Simulation summary

crystal	space group	system	method	remark	result	observed
Föppl-structure lithium peroxide	-	initial structure: P63/mmc	MACE-MPA-0 (machine-learned potential)	-	formation energy per atom -1.52 eV atom⁻¹	formation enthalpy -634.3 kJ/mol for Li2O2 (298.15 K)
ZnCd$_5$STe$_5$	Pmm2	-	GLLB-SC	-	calculated minimum vertical band gap 1.288 eV	-
BiOsSr$_2$O$_6$	R$\bar{3}$	-	r²SCAN	doubtful: two programs disagree under PBEsol	mean bond length between the Sr site and its 9 nearest neighbours 2.804 angstrom	-
Pb$_2$GeHgTe$_4$	Cmmm	-	HSE	-	DOS within ~0.2 eV of E$_F$ 0.209 states/eV per atom	-
FeB-type titanium monoboride	-	+2.4% equibiaxial strain in (010)	r²SCAN	-	DOS within ~0.2 eV of E$_F$ 0.486 states/eV per atom; energy relative to the unstrained structure 19.20 meV/atom; half-trace of the in-plane stress tensor (compression negative) 11.44 GPa	-
chlorogermane	Cmc2$_1$	1 GPa	MACE-MPA-0+D3(BJ) (machine-learned potential)	-	V/N 15.7 Å³ per atom	-
Ti5Al3	I4/mcm	-	GGA-PBEsol	-	net magnetization 0.25 μB/atom	-
GaAu$_2$NiSc$_4$	R$\bar{3}$m	-	r2SCAN+rVV10	-	V/N 18.2 Å³ per atom	-
VTi$_4$C$_2$N$_3$	R3m	-	GGA-PBEsol	-	V/N 9.4 Å³ per atom	-
HgLi$_2$SiSe$_4$	I$\bar{4}$2m	-	GGA-PBEsol	-	frequency of the lowest Γ-point optical mode (negative values denote imaginary frequencies) 39.08 cm^-1; one-third of the trace of the high-frequency dielectric tensor 6.960; directionally averaged long-wavelength refractive index 2.638	-
NiPdPtFe$_5$	Immm	-	GGA-PBEsol	-	theoretical density 10.86 g/cc; mean nearest-neighbor separation 2.565 angstrom; lattice parameter a 7.258 angstrom; unit-cell parameter b 7.285 angstrom; cell length c 7.395 angstrom	-
MoNbN$_2$	P$\bar{3}$m1	-	PET-OMat-S (machine-learned potential)	-	frequency of the lowest Γ-point optical mode (negative values denote imaginary frequencies) 160.5 cm^-1	-
Co$_3$Cr	I4/mmm	+1% equibiaxial strain in (001)	r²SCAN	-	DOS within ~0.2 eV of E$_F$ 0.989 states/eV per atom; mean Fermi speed 3.063 10⁵ m/s; spin polarisation in the vicinity of the Fermi level -16.43 %; largest on-site spin moment 1.659 Bohr magnetons	-
tin monosulfide	Pm$\bar{3}$m	-	optPBE-vdW	-	V/N 23.1 Å³ per atom	SnS (Pnma): volume 24.19 Å³/atom (diffraction)
AuVF6	R-3	+3% uniaxial strain along [0001]	M05-2X	-	calculated energy gap 5.11 eV	-
CoRu$_3$NbTa$_3$	Amm2	-	BEEF-vdW	doubtful: it includes the strain energy of another functional's geometry	formation energy per atom -0.24 eV atom⁻¹	-
1T-HfTe2	P-3m1	+1.6% uniaxial strain along [11-20]	DFT-LDA	-	calculated energy gap 0.00 eV	-
Ga$_5$NPAs$_3$	P1	P1 site ordering, fraction of unlike pairs = 40%	HSE	-	calculated energy gap 0.72 eV	-
SnAl$_2$ZnN$_4$	Pm	-	PET-OMAD-S (machine-learned potential)	-	modulus of rigidity (Hill average) 83.88 GPa; VRH Young's modulus 215.6 GPa; ν (Hill average) 0.285; longitudinal wave speed c$_L$ in a polycrystal 7.385 km s⁻¹; speed of sound (shear waves, polycrystal) 4.046 km s⁻¹; elastic Debye temperature θ$_D$ 588.1 K	-
VZr$_3$C$_3$N	R3m	-	PET-MAD-S 1.6 (machine-learned potential)	-	modulus of rigidity (Hill average) 165.2 GPa; VRH Young's modulus 397.5 GPa; ν (Hill average) 0.203; longitudinal wave speed c$_L$ in a polycrystal 8.201 km s⁻¹; speed of sound (shear waves, polycrystal) 5.004 km s⁻¹; elastic Debye temperature θ$_D$ 722.9 K	-
ordered BaCaZnAs$_{0.5}$P$_{0.5}$Bi	Cm	3 GPa	TASK	-	calculated energy gap 1.00 eV	-
CdSc$_2$GeO$_5$	P3m1	lattice fixed to that of Sc$_2$ZnGeO$_5$	r2SCAN+rVV10	-	calculated energy gap 1.77 eV	-
iron carbide	R$\bar{3}$c	120° spin structure	GGA-PBEsol	-	mean nearest-neighbor separation 1.884 angstrom	-
IrZrSi	P2$_1$/m	-	r²SCAN	-	DOS within ~0.4 eV of E$_F$ 0.515 states/eV per atom; energy difference ΔE with respect to the P$\bar{6}$2m phase 5.69 meV/atom	-